{"compound": "monoclinic W8Ta2Hf", "space_group": "C2/m", "system": "+1.5% uniaxial strain parallel to [001]", "method": "PET-OMat-S (machine-learned potential)", "volume per atom [Å³ per atom]": 16.9}
{"compound": "tetragonal Ga10CoLa2", "space_group": "I4/mmm", "method": "r²SCAN", "volume per atom [Å³ per atom]": 18.8}
{"compound": "cubic AgPt4Ba", "space_group": "F-43m", "method": "PET-OMat-S (machine-learned potential)", "K_0 [GPa]": 119}
{"compound": "orthorhombic Cu12Al3Ti", "space_group": "Fmm2", "system": "-0.5% uniaxial strain parallel to [100]", "method": "EAM (force field)", "remark": "doubtful: it relaxed to a cell whose proportions differ from the given one's by over 8%", "volume per atom [Å³ per atom]": 13.3}
{"compound": "tetragonal Al5RhZr", "space_group": "P4/mmm", "method": "PBEsol", "E_f [eV/atom]": -0.63}
{"compound": "monoclinic Ni3Ru4Ir", "space_group": "P2/m", "method": "MACE-MPA-0 (machine-learned potential)", "E_f [eV/atom]": 0.13}
{"compound": "rhombohedral RhFe3Si4", "space_group": "R3", "method": "r²SCAN", "remark": "doubtful", "Hill shear modulus [GPa]": 69.44, "aggregate Young's modulus Y (VRH) [GPa]": 187.5, "C11 [GPa]": 306.6, "C12 [GPa]": 187.5, "C13 [GPa]": 127.6, "C33 [GPa]": 374.8}
{"compound": "cubic SnRhHfLi", "space_group": "F-43m", "method": "MACE-MPA-0 (machine-learned potential)", "K_0 [GPa]": 144}
{"compound": "hexagonal AlMn3", "space_group": "P6_3/mmc", "system": "using the Mn3Ga cell parameters", "method": "MS-PBEl", "total magnetic moment per atom [Bohr magnetons per atom]": 1.41}
{"compound": "triclinic Pt2S3Te", "space_group": "P-1", "system": "at p = 1 GPa", "method": "PBEsol", "volume per atom [Å³ per atom]": 19.2}
{"compound": "monoclinic InScY6N8", "space_group": "P2/m", "method": "mBJ", "calculated smallest direct gap [eV]": 1.425}
{"compound": "orthorhombic SnNi4Nd", "space_group": "Cmmm", "method": "SevenNet-l3i5 (machine-learned potential)", "E_f [eV/atom]": -0.39}
{"compound": "monoclinic W2As3", "space_group": "C2/m", "method": "r²SCAN", "cell length a [Å]": 13.34, "cell parameter along the b axis [Å]": 3.326, "unit cell dimension c [Å]": 9.611, "crystal density [g cm⁻³]": 11.24, "nearest-neighbor distance averaged over all atoms [Å]": 2.519, "conventional unit-cell parameter β [deg]": 124.8, "expt.": "a = 13.322, b = 3.277, c = 9.593 Å (295 K, powder XRD, on the paper's own axes)"}
{"compound": "zircon-type lutetium orthovanadate", "system": "-3% (001) biaxial strain", "method": "HSE06", "volume per atom [Å³ per atom]": 12.4, "expt.": "unstrained LuVO4 (I41/amd): volume = 12.80 Å³/atom (298 K, diffraction)"}
{"compound": "C3H3N7S3", "space_group": "P-1", "system": "at 1.5 GPa", "method": "rVV10", "volume per atom [Å³ per atom]": 12.4}
{"compound": "monoclinic Mg5CaSe6", "space_group": "C2/m", "system": "-0.8% (100) biaxial strain", "method": "HSEsol", "calculated band-gap energy [eV]": 2.99}
{"compound": "CsKGe2Bi2", "space_group": "P3m1", "method": "PET-OMat-S (machine-learned potential)", "volume per atom [Å³ per atom]": 37.8}
{"compound": "GaSc2InN4", "space_group": "P2/m", "method": "r²SCAN", "E_f [eV/atom]": -1.08}
{"compound": "hexagonal In3Co3Pt2", "space_group": "P-62m", "method": "PBEsol", "total magnetic moment per atom [Bohr magnetons per atom]": 0.48}
{"compound": "trigonal IrPtCo8", "space_group": "P3m1", "method": "PBEsol+DMFT", "long-time d-shell moment in the paramagnet (maximum over sites) [Bohr magnetons]": 1.029, "largest unscreened (instantaneous) d-shell local moment [Bohr magnetons]": 1.690, "quasiparticle mass enhancement": 2.279}
{"compound": "triclinic C38H40Cl6N6O2S2", "space_group": "P-1", "system": "at p = 0.5 GPa", "method": "r²SCAN+D3(BJ)", "harmonic average of the effective mass of holes over crystal directions [m₀]": 0.898}
{"compound": "rhombohedral Ti2MgC", "space_group": "R3m", "method": "rev-vdW-DF2", "density of states within about 0.2 eV of the Fermi energy [states/eV per atom]": 0.727, "average v_F [10⁵ m/s]": 2.596}
{"compound": "tetragonal Ta2HfN", "space_group": "P4/nmm", "method": "r²SCAN-L", "density of states within about 0.2 eV of the Fermi energy [states/eV per atom]": 0.675}
{"compound": "hexagonal hafnium nitride (HfN)", "space_group": "P6_3/mmc", "system": "starting from the P63/mmc structure", "method": "r²SCAN", "remark": "doubtful", "average v_F [10⁵ m/s]": 5.092}
{"compound": "rhombohedral ZnCu2PdY4", "space_group": "R-3m", "method": "PBEsol", "C33 [GPa]": 134.2, "C44 [GPa]": 35.86, "Poisson's ratio (Voigt–Reuss–Hill average)": 0.301, "polycrystalline longitudinal elastic wave velocity v_l [km/s]": 4.445, "aggregate shear-wave velocity V_S [km/s]": 2.372, "Debye temperature from elastic constants [K]": 287.4}
{"compound": "Mo2CrTaN4", "space_group": "P-3m1", "system": "on the lattice of Mo2CrRuN4", "method": "HSE12s", "density of states within about 0.2 eV of the Fermi energy [states/eV per atom]": 0.167, "Hill shear modulus [GPa]": 247.7, "aggregate Young's modulus Y (VRH) [GPa]": 615.4, "C11 [GPa]": 669.7, "C12 [GPa]": 238.1, "C13 [GPa]": 222.7}
{"compound": "Mg2Zn2SSe2Te", "space_group": "Amm2", "method": "MACE-MPA-0 (machine-learned potential)", "K_0 [GPa]": 46}
{"compound": "trigonal Mo2WO8", "space_group": "P-3m1", "system": "+1% (001) biaxial strain", "method": "HSE06", "calculated band-gap energy [eV]": 0.00}
{"compound": "tetragonal Al2InTlPo4", "space_group": "P4/mcc", "method": "BEEF-vdW", "remark": "doubtful: it includes the strain energy of another functional's geometry", "ΔE relative to the I422 configuration [meV/atom]": -0.333}
{"compound": "monoclinic Cu2SiSe3", "space_group": "Cc", "method": "HSE06", "calculated smallest direct gap [eV]": 1.523}
{"compound": "hexagonal Zr4GeCdC2", "space_group": "P-6m2", "method": "PBEsol", "E_f [eV/atom]": -0.75}
{"compound": "trigonal VHf2Se3Te3", "space_group": "P3m1", "method": "rev-vdW-DF2", "density of states within about 0.2 eV of the Fermi energy [states/eV per atom]": 0.447, "spin polarization P close to the Fermi level [%]": 53.17, "maximum atom-resolved spin moment [Bohr magnetons]": 1.343}